Calculated properties

According to DFT (r2SCAN), chalcopyrite AgGaSe2 [I-42d] has a calculated Eg of 0.8 eV. In the lab, it shows a band gap of 1.83 eV (chalcopyrite, 300 K).
At the HSE12s level, tetragonal LaPtGe₃ [#107] (under uniaxial strain of +1.5% in the [001] direction) shows a calculated Eg of 0.0 eV.
According to hybrid DFT (HSE06), tetragonal B₇NP₆ [#119] has a calculated Eg of 1.2 eV.
According to hybrid DFT (HSE06), rhombohedral Ca₂RhPt₃ [#166] (+2.25% shear deformation between [1-100] and [0001]) has a calculated Eg of 0.0 eV.
At the DFT (r2SCAN) level, rutile tin(IV) oxide ((110) biaxial strain, ε∥ = +3.6%, ε⊥ = 0) shows a calculated Eg of 0.9 eV. When unstrained SnO2 (P42/mnm) is measured, the band gap is 3.6 eV (300 K, optical).
According to hybrid DFT (HSE06), orthorhombic Be₅STe₄ [#44] has a calculated Eg of 2.3 eV.
At the GW (G₀W₀@r2SCAN) level, monoclinic yttrium digermanate [#12] (+1% (001) biaxial strain) shows a calculated Eg of 6.4 eV.
At the rev-vdW-DF2 level, r-boron nitride [#160] (under uniaxial strain of +2% in the [11-20] direction) shows a calculated Eg of 4.0 eV. When unstrained BN (3-layer polytype, R3m) is measured, the optical gap is 5.95 eV (8 K, micro-photoluminescence).
According to hybrid DFT (HSE06), Li2InAlSe4 [I-4] has a calculated Eg of 3.2 eV.
At the WC level, CdMg4S4Se [I-4m2] shows a calculated Eg of 2.4 eV.
At the DFT (r2SCAN) level, cubic WSi [#198] shows a calculated Eg of 0.0 eV.
According to hybrid DFT (HSE06), tetragonal Cs₂YbCl₄ [#139] has a calculated Eg of 2.8 eV.
According to WC, tetragonal RbSrAs [#129] has a calculated Eg of 0.8 eV.
According to DFT (PBEsol), rhombohedral MgLu₂IrO₆ [#148] (lattice fixed to that of MgLu₂CoO₆) has a calculated Eg of 0.0 eV.
According to HSE06+D3(BJ), HfTiS4 [P-3m1] has a calculated Eg of 1.1 eV.
At the hybrid DFT (HSE06) level, tetragonal In₄P₂AsSb [#121] shows a calculated Eg of 0.6 eV.
At the hybrid DFT (HSE06) level, monoclinic TaNS [#12] shows a calculated Eg of 2.0 eV.
At the v2-sregTM level, monoclinic InPbI₂Br [#8] (lattice fixed to that of InSnI₂Br) shows a calculated Eg of 1.7 eV.
At the vdW-DF3-opt2 level, trigonal PtAg₂CuAl₄ [#156] shows a calculated Eg of 0.0 eV.
According to SCAN, GeP [I4mm] (on the lattice of SnP) has a calculated Eg of 0.0 eV. Experimentally, unstrained GeP (C2/m) has a band gap of 0.9 eV.
According to DFT (PBEsol), rhombohedral BiAlO3 [R3c] has a calculated Eg of 2.8 eV.
According to DD-PBE0, monoclinic CsRbK₂Au₂P₂ [#6] has a calculated Eg of 1.7 eV.
According to hybrid DFT (HSE06), tetragonal SrPd₂SiP [#107] (lattice fixed to that of SrPd₂GeP) has a calculated Eg of 0.0 eV.
At the PBEsol+D3(BJ) level, MgZnO2 [P4/mmm] (-0.5% uniaxial strain along [110]) shows a calculated Eg of 1.8 eV. When Mg0.5Zn0.5O (alloy) is measured, the band gap is 4.5 eV (film, metastable solid solution).